Simulation summary

| formula | symmetry | theory | V/N [Å³/atom] | experiment |
|---|---|---|---|---|
| VO(AsO4) | Pnma | r2SCAN | 13 | VO(AsO4) (P21/c): volume = 11.92 Å³/atom (298 K, diffraction) |